monoclinic CaAsP (Pm) by r2SCAN -> modulus of rigidity (G) 35.8 GPa, modulus of elasticity 88.4 GPa, Poisson's ratio ν 0.23, crystallographic density D_x 3.71 g/cm^3, bulk modulus B 53.5 GPa, universal anisotropy factor A_U 0.44
tetragonal La₄SbTe₇ (P-4m2) by r²SCAN+rVV10 -> modulus of rigidity (G) 31.1 GPa, modulus of elasticity 79.4 GPa, Poisson's ratio ν 0.28, crystallographic density D_x 6.88 g/cm^3, bulk modulus B 59.3 GPa, universal anisotropy factor A_U 0.30
tetragonal Mg₂Zr₂NiPtZn₂ (P-4m2) by r2SCAN -> modulus of rigidity (G) 48.4 GPa, modulus of elasticity 128 GPa, Poisson's ratio ν 0.32, crystallographic density D_x 7.69 g/cm^3, bulk modulus B 118 GPa, universal anisotropy factor A_U 0.78
B2 NiAl (Pm-3m) by r2SCAN -> modulus of rigidity (G) 84.4 GPa, modulus of elasticity 219 GPa, Poisson's ratio ν 0.30, crystallographic density D_x 6.06 g/cm^3, bulk modulus B 178 GPa, universal anisotropy factor A_U 1.8 [experiment: shear modulus 71.5 GPa (B2, 298 K), Young's modulus 184 GPa (single crystal, aggregate average of measured single-crystal constants), Poisson's ratio 0.31 (single crystal, aggregate average of measured single-crystal constants), density 5.86 g/cm³, bulk modulus 158 GPa]
orthorhombic Sc₂RhZn (Pmma) by r2SCAN -> modulus of rigidity (G) 49.0 GPa, modulus of elasticity 128 GPa, Poisson's ratio ν 0.30, crystallographic density D_x 6.14 g/cm^3, bulk modulus B 108 GPa, universal anisotropy factor A_U 0.46
PdSb2S4 (P21/c) by r²SCAN+rVV10 -> modulus of rigidity (G) 16.6 GPa, modulus of elasticity 42.9 GPa, Poisson's ratio ν 0.29, crystallographic density D_x 4.89 g/cm^3, bulk modulus B 28.5 GPa, universal anisotropy factor A_U 2.9
triclinic CrV(PO₄)₂ (P1) by r²SCAN+U -> modulus of rigidity (G) 63.8 GPa, modulus of elasticity 169 GPa, Poisson's ratio ν 0.33, crystallographic density D_x 3.47 g/cm^3, bulk modulus B 161 GPa, universal anisotropy factor A_U 0.12
tetragonal BaGa₂Al₂ (I4/mmm) by r2SCAN -> modulus of rigidity (G) 31.6 GPa, modulus of elasticity 79.2 GPa, Poisson's ratio ν 0.25, crystallographic density D_x 4.76 g/cm^3, bulk modulus B 52.7 GPa, universal anisotropy factor A_U 0.26
Y8Ge5Sb (I-4) by r2SCAN -> modulus of rigidity (G) 41.7 GPa, modulus of elasticity 104 GPa, Poisson's ratio ν 0.25, crystallographic density D_x 5.61 g/cm^3, bulk modulus B 70.1 GPa, universal anisotropy factor A_U 0.27
AgTe5 (Cmcm) by r²SCAN+rVV10 -> modulus of rigidity (G) 13.1 GPa, modulus of elasticity 36.4 GPa, Poisson's ratio ν 0.38, crystallographic density D_x 7.03 g/cm^3, bulk modulus B 51.0 GPa, universal anisotropy factor A_U 2.7
triclinic CuMn₂(PO₄)₂ (P-1) by r²SCAN+U -> modulus of rigidity (G) 35.4 GPa, modulus of elasticity 93.6 GPa, Poisson's ratio ν 0.32, crystallographic density D_x 3.93 g/cm^3, bulk modulus B 82.3 GPa, universal anisotropy factor A_U 1.2
orthorhombic Na₂NHSO₃ (Pccn) by r2SCAN -> modulus of rigidity (G) 16.9 GPa, modulus of elasticity 42.1 GPa, Poisson's ratio ν 0.24, crystallographic density D_x 2.39 g/cm^3, bulk modulus B 26.8 GPa, universal anisotropy factor A_U 0.32
tetragonal YAg₂ (I4/mmm) by r2SCAN -> modulus of rigidity (G) 32.1 GPa, modulus of elasticity 85.1 GPa, Poisson's ratio ν 0.33, crystallographic density D_x 7.94 g/cm^3, bulk modulus B 82.1 GPa, universal anisotropy factor A_U 1.1
tetragonal SrPtGe₂Si (I4mm) by r2SCAN -> modulus of rigidity (G) 44.3 GPa, modulus of elasticity 115 GPa, Poisson's ratio ν 0.30, crystallographic density D_x 7.64 g/cm^3, bulk modulus B 94.5 GPa, universal anisotropy factor A_U 0.10
Co10Ge3O16 (R-3m) by r²SCAN+U -> modulus of rigidity (G) 78.6 GPa, modulus of elasticity 206 GPa, Poisson's ratio ν 0.31, crystallographic density D_x 5.94 g/cm^3, bulk modulus B 182 GPa, universal anisotropy factor A_U 0.04
tetragonal Ca₄Pd₃Ag (P4/mmm) by r2SCAN -> modulus of rigidity (G) 25.1 GPa, modulus of elasticity 65.5 GPa, Poisson's ratio ν 0.30, crystallographic density D_x 5.46 g/cm^3, bulk modulus B 55.6 GPa, universal anisotropy factor A_U 0.00
trigonal Ti₆ON (P-31c) by r2SCAN -> modulus of rigidity (G) 102 GPa, modulus of elasticity 254 GPa, Poisson's ratio ν 0.24, crystallographic density D_x 4.84 g/cm^3, bulk modulus B 165 GPa, universal anisotropy factor A_U 0.19
ZrRhPtGa (I-4m2) by r2SCAN -> modulus of rigidity (G) 58.0 GPa, modulus of elasticity 158 GPa, Poisson's ratio ν 0.37, crystallographic density D_x 12 g/cm^3, bulk modulus B 197 GPa, universal anisotropy factor A_U 3.1
Mn3B (Cmcm) by r2SCAN -> modulus of rigidity (G) 117 GPa, modulus of elasticity 261 GPa, Poisson's ratio ν 0.11, crystallographic density D_x 6.77 g/cm^3, bulk modulus B 112 GPa, universal anisotropy factor A_U 0.47
Bi4TeS5 (C2/m) by r²SCAN+rVV10 -> modulus of rigidity (G) 16.4 GPa, modulus of elasticity 41.1 GPa, Poisson's ratio ν 0.25, crystallographic density D_x 6.31 g/cm^3, bulk modulus B 18.8 GPa, universal anisotropy factor A_U 4.6
tetragonal La₂PdCu₃Al₄ (P-4m2) by r2SCAN -> modulus of rigidity (G) 31.4 GPa, modulus of elasticity 84.4 GPa, Poisson's ratio ν 0.34, crystallographic density D_x 5.99 g/cm^3, bulk modulus B 90.4 GPa, universal anisotropy factor A_U 0.87
triclinic C₄₀H₂₄S₂ (P-1) by r²SCAN+rVV10 -> modulus of rigidity (G) 4.5 GPa, modulus of elasticity 11.9 GPa, Poisson's ratio ν 0.34, crystallographic density D_x 1.43 g/cm^3, bulk modulus B 11.5 GPa, universal anisotropy factor A_U 2.9
monoclinic Ca₂MgIr₂Sn₃ (Cm) by r2SCAN -> modulus of rigidity (G) 38.9 GPa, modulus of elasticity 99.5 GPa, Poisson's ratio ν 0.28, crystallographic density D_x 7.89 g/cm^3, bulk modulus B 74.3 GPa, universal anisotropy factor A_U 0.59
monoclinic CrSnF₄ (C2/c) by r²SCAN+U -> modulus of rigidity (G) 16.7 GPa, modulus of elasticity 42.7 GPa, Poisson's ratio ν 0.28, crystallographic density D_x 4.72 g/cm^3, bulk modulus B 29.9 GPa, universal anisotropy factor A_U 2.7
orthorhombic ordered BaTe₀.₂Se₀.₈ (Immm) by r²SCAN+rVV10 -> modulus of rigidity (G) 22.3 GPa, modulus of elasticity 56.2 GPa, Poisson's ratio ν 0.26, crystallographic density D_x 5.01 g/cm^3, bulk modulus B 38.5 GPa, universal anisotropy factor A_U 1.2
TiCu5Zn4 (P4/mmm) by r2SCAN -> modulus of rigidity (G) 41.3 GPa, modulus of elasticity 112 GPa, Poisson's ratio ν 0.36, crystallographic density D_x 8.13 g/cm^3, bulk modulus B 136 GPa, universal anisotropy factor A_U 11
tetragonal LaMnCoSi₂ (I-4m2) by r2SCAN -> modulus of rigidity (G) 79.0 GPa, modulus of elasticity 187 GPa, Poisson's ratio ν 0.18, crystallographic density D_x 5.96 g/cm^3, bulk modulus B 97.9 GPa, universal anisotropy factor A_U 0.34
hexagonal CaAg₂Zn₃ (P6/mmm) by r2SCAN -> modulus of rigidity (G) 32.4 GPa, modulus of elasticity 85.0 GPa, Poisson's ratio ν 0.31, crystallographic density D_x 6.79 g/cm^3, bulk modulus B 75.0 GPa, universal anisotropy factor A_U 0.15
RbCaBiBr6 (P312) by r²SCAN+rVV10 -> modulus of rigidity (G) 4.7 GPa, modulus of elasticity 12.6 GPa, Poisson's ratio ν 0.35, crystallographic density D_x 3.95 g/cm^3, bulk modulus B 12.1 GPa, universal anisotropy factor A_U 2.8
tetragonal Ta₃Ni₄ (I4/mmm) by r2SCAN -> modulus of rigidity (G) 90.2 GPa, modulus of elasticity 240 GPa, Poisson's ratio ν 0.33, crystallographic density D_x 13.5 g/cm^3, bulk modulus B 231 GPa, universal anisotropy factor A_U 0.63
monoclinic Na₄Ga₂S₅ (P2₁/c) by r2SCAN -> modulus of rigidity (G) 18.4 GPa, modulus of elasticity 46.2 GPa, Poisson's ratio ν 0.26, crystallographic density D_x 2.69 g/cm^3, bulk modulus B 30.9 GPa, universal anisotropy factor A_U 0.15
orthorhombic BaSr₂MoN₄ (Pmn2₁) by r2SCAN -> modulus of rigidity (G) 18.2 GPa, modulus of elasticity 50.4 GPa, Poisson's ratio ν 0.38, crystallographic density D_x 4.76 g/cm^3, bulk modulus B 67.8 GPa, universal anisotropy factor A_U 1.8